First-principles data

When NbPt₃S₆Se₂ (P2/m) is calculated with PBE (remark: doubtful), the mean density of states in a window of roughly ±0.4 eV centred on EF is 0.357 states/eV per atom. When ScInAlN₃ (I4mm) is calculated with PW91, the hole eff. mass (directional harmonic avg.) is 0.676 m₀. We ran LDA on GaB₂P₃ (I4̄m2) and found that its formation energy from the elements is -0.23 eV per atom. When Sb2STe2 (R3m) (at 3 GPa) is calculated with PBE+D3(BJ), the softest optical mode frequency at q = 0 (negative if unstable) is 59.31 cm-1. When β-InSe (P63/mmc) is calculated with PBE+D3(BJ), the theoretical min. direct gap is 0.396 eV. Experimentally, InSe (P63/mmc) has a band gap of 1.28 eV. When Ag₄AsF (R3̄m) is calculated with PBEsol, the mean density of states in a window of roughly ±0.2 eV centred on EF is 0.182 states/eV per atom. We ran PBE+U on Cu₂MnGeO₄ (Pc) and found that its theoretical k-mesh bandgap (can be wider than the actual bandgap, values under 0.1 eV given as 0) is 0.62 eV. We ran r²SCAN on HfZr₂TiN₄ (P2/m) ((001) plane strained biaxially by +2.4%) and found that its largest N–ligand distance in the first coordination shell is 2.304 Å and its lattice strain Δd/d0 of the (001) planes is -1.932 %. We ran MACE-MPA-0 (machine-learned potential) on ZrMoO₅ (Pm) ((010) plane strained biaxially by +2%) and found that its E_strained − E_unstrained is 8.858 meV atom⁻¹ and its direction-averaged in-plane stress σip (positive for tension) is 4.339 GPa. When Cd₄Te₃Se (P4̄3m) is calculated with LDA, the theoretical min. direct gap is 0.480 eV. When CaLaAg₄Ge₄ (C2/m) is calculated with PBE, the formation energy from the elements is -0.40 eV per atom. We ran revTPSS on YLaAl₂O₆ (P3̄m1) and found that its hole eff. mass (directional harmonic avg.) is 1.637 m₀. When a sheet of TiSSe is calculated with r²SCAN, the ionization potential is 6.70 eV. When In₂NP (P3m1) ((101̄0) plane strained biaxially by -0.8%) is calculated with PET-OMat-S (machine-learned potential), the volume per atom is 20.8 Å3/atom. We ran PBEsol on MnRh2NiAl4 (Cmmm) and found that its formation energy from the elements is -0.74 eV per atom. We ran HSE06@PBE on Ba2LaRuO6 (R-3) (at 5 GPa) and found that its theoretical band gap Eg is 2.15 eV. We ran r²SCAN on a sheet of BiSbSe₃ (remark: doubtful) and found that its ionization potential is 5.92 eV. When W3MoTe8 (P-6m2) (-1.5% biaxial strain in the (0001) plane) is calculated with rev-vdW-DF2, the theoretical band gap Eg is 0.68 eV. When GaAlP₂ (P3m1) (in the GaAlAs₂ lattice) is calculated with PBE, the ⟨dNN⟩ is 2.482 Å and the mean P-site bond distance (CN = 4) is 2.486 Å. We ran PET-OMat-S (machine-learned potential) on TiMo3C4 (P3m1) and found that its elastic tensor component C44 is 88.82 GPa. We ran MACE-MPA-0 (machine-learned potential) on LaIr₃ (R3̄m) and found that its volume per atom is 18.9 Å3/atom. We ran LAK on B2 RuAl (Pm-3m) and found that its volume per atom is 13.6 Å3/atom. Experimentally, it has a volume of 13.39 Å³/atom (diffraction). When W₄Mo₃N₇ (P6̄m2) ((112̄0) plane strained biaxially by +2.4%) is calculated with r²SCAN, the theoretical band gap Eg is 0.00 eV. When AlB₂As₃ (P3m1) is calculated with rVV10, the crystallographic density Dx is 4.223 g/cm3, the ⟨dNN⟩ is 2.214 Å, the cell parameter a is 3.409 Å, the unit cell dimension c is 21.36 Å and the mean As-site bond distance (CN = 3) is 2.219 Å. We ran HSE06@PBE on β-tritin tetranitride (P6₃/m) and found that its theoretical min. direct gap is 1.315 eV. As measured, Sn3N4 (γ, spinel, Fd-3m) has a band gap of 1.55 eV. When Pt2GeSi (Pmc21) (+1% biaxial strain in the (001) plane) is calculated with PET-OMat-S (machine-learned potential), the volume per atom is 16.2 Å3/atom. We ran Tersoff (force field) on 2H-carborundum (P6₃mc) ((101̄0) plane strained biaxially by +1.6%) and found that its volume per atom is 10.0 Å3/atom. Measurements on unstrained SiC (P63mc) find a volume of 10.34 Å³/atom (diffraction). When divanadium hydride (I4₁/amd) ((001) plane strained biaxially by -1%) is calculated with PBE, the theoretical band gap Eg is 0.00 eV. Measurements on unstrained VH0.5 (alloy) find a band gap of 0 eV (a metal, no gap). We ran SevenNet-l3i5 (machine-learned potential) on Sr₂PtTeO₆ (I4/m) ((100) plane strained biaxially by +0.75%) and found that its E_strained − E_unstrained is 0.909 meV atom⁻¹ and its direction-averaged in-plane stress σip (positive for tension) is 1.386 GPa. When zincblende zinc monosulfide (+2.4% equibiaxial strain in (001), other strain components zero) is calculated with LDA, the hole eff. mass (directional harmonic avg.) is 0.336 m₀ and the E_strained − E_unstrained is 11.48 meV atom⁻¹. When unstrained ZnS (zincblende, F-43m) is measured, the hole mass is 0.59 m_e (300 K). We ran r²SCAN on Th2In (I4/mcm) (remark: without LO-TO splitting) and found that its top zone-centre optical mode is 159 cm-1. We ran r2SCAN+D3(BJ) on Au₄Ga₄SSe₇ (P3m1) and found that its mean density of states in a window of roughly ±0.4 eV centred on EF is 0.309 states/eV per atom.